First-principles data

We ran MACE-MPA-0 (machine-learned potential) on NbAlN2 (space group P-3m1, No. 164) (+2.4% biaxial strain in the (0001) plane, other dimensions held) (remark: without LO-TO splitting) and found that its top optical phonon is 610 cm-1. When K2SrH2I2 (space group P4/mmm, No. 123) (at 4 GPa) is calculated with PBE+D3(BJ) (remark: without LO-TO splitting), the top optical phonon is 1366 cm-1. We ran MACE-MPA-0 (machine-learned potential) on Li2ZnOSe (space group P4/mmm, No. 123) (+2.4% uniaxial strain along [100]) (remark: without LO-TO splitting) and found that its top optical phonon is 504 cm-1. We ran PET-OMat-S (machine-learned potential) on Cd6S4SeTe (space group P3m1) (remark: without LO-TO splitting) and found that its top optical phonon is 275 cm-1. When ordered Sn0.125Ge0.125Si0.75 (space group R3m, No. 160) (+2.4% biaxial strain in the (0001) plane) is calculated with GFN1-xTB (tight binding) (remark: without LO-TO splitting), the top optical phonon is 440 cm-1. We ran GFN1-xTB (tight binding) on InAlPAs (space group R3m) (-1.5% biaxial strain in the (0001) plane) (remark: without LO-TO splitting) and found that its top optical phonon is 406 cm-1. We ran PBE on YSc2N3 (space group Cmcm, No. 63) (-2.25% uniaxial strain along [010]) (remark: without LO-TO splitting) and found that its top optical phonon is 603 cm-1. As measured, unstrained ZnSe (zinc blende, F-43m) has a highest zone-centre phonon of 205 cm⁻¹ (powder, 300 K, Raman scattering). We ran PBEsol on ZnSe (space group P63mc, No. 186) (on the lattice of ZnS) (remark: without LO-TO splitting) and found that its top optical phonon is 278 cm-1. We ran PET-OMat-S (machine-learned potential) on Pb3S2Se (space group P2/m, No. 10) (remark: without LO-TO splitting) and found that its top optical phonon is 204 cm-1. When ScLuO3 (space group R-3c, No. 167) is calculated with MACE-MPA-0 (machine-learned potential) (remark: without LO-TO splitting), the top optical phonon is 598 cm-1. We ran MACE-MPA-0 (machine-learned potential) on ScPb2BiO6 (space group Fm-3m, No. 225) (remark: without LO-TO splitting) and found that its top optical phonon is 744 cm-1. We ran PW91 on NaCl-type HfC (remark: without LO-TO splitting) and found that its top optical phonon is 424 cm-1. We ran MACE-MPA-0 (machine-learned potential) on Sr2RuNbO6 (space group P4/mmm) (remark: without LO-TO splitting) and found that its top optical phonon is 675 cm-1. When Ba3Ti2SnO9 (space group Pmm2) is calculated with SevenNet-0 (machine-learned potential) (remark: without LO-TO splitting), the top optical phonon is 673 cm-1. When GeBi4Te7 (space group P-3m1, No. 164) is calculated with GFN1-xTB (tight binding) (remark: without LO-TO splitting), the top optical phonon is 193 cm-1. When a two-dimensional crystal of ZnIn2S4 (+2.4% biaxial strain in its plane) is calculated with PBE+D4 (remark: without LO-TO splitting), the top optical phonon is 363 cm-1. As measured, GaP (F-43m) has a highest zone-centre phonon of 364.2 cm⁻¹ (far-infrared ellipsometry). We ran PBEsol on GaP (space group R-3m, No. 166) (remark: without LO-TO splitting) and found that its top optical phonon is 459 cm-1. We ran MACE-MPA-0+D3(BJ) (machine-learned potential) on tetragonal LiYO2 (remark: without LO-TO splitting) and found that its top optical phonon is 473 cm-1. We ran MACE-MPA-0 (machine-learned potential) on H2CdTiO4 (space group Pm, No. 6) (remark: without LO-TO splitting) and found that its top optical phonon is 3236 cm-1. When half-Heusler ScNiSb is calculated with LDA (remark: without LO-TO splitting), the top optical phonon is 256 cm-1. As measured, unstrained Si (diamond, Fd-3m) has a highest zone-centre phonon of 520.2 cm⁻¹ (single crystal, 298 K, Raman scattering). When open-framework Si (Si24) (space group Cmcm, No. 63) (-2.25% biaxial strain in the (001) plane, other dimensions held) is calculated with spline MEAM (force field) (remark: without LO-TO splitting), the top optical phonon is 638 cm-1. We ran PET-OMat-S (machine-learned potential) on Pt3NiGeSi3 (space group Pm, No. 6) (remark: without LO-TO splitting) and found that its top optical phonon is 415 cm-1. When ordered Sn0.5Ge0.5O2 (space group Cmmm, No. 65) (-0.75% uniaxial strain along [010]) is calculated with PBE (remark: without LO-TO splitting), the top optical phonon is 754 cm-1. When GaBNAs (space group P-6m2, No. 187) (+1% uniaxial strain along [11-20]) is calculated with PBE+D3(BJ) (remark: without LO-TO splitting), the top optical phonon is 906 cm-1.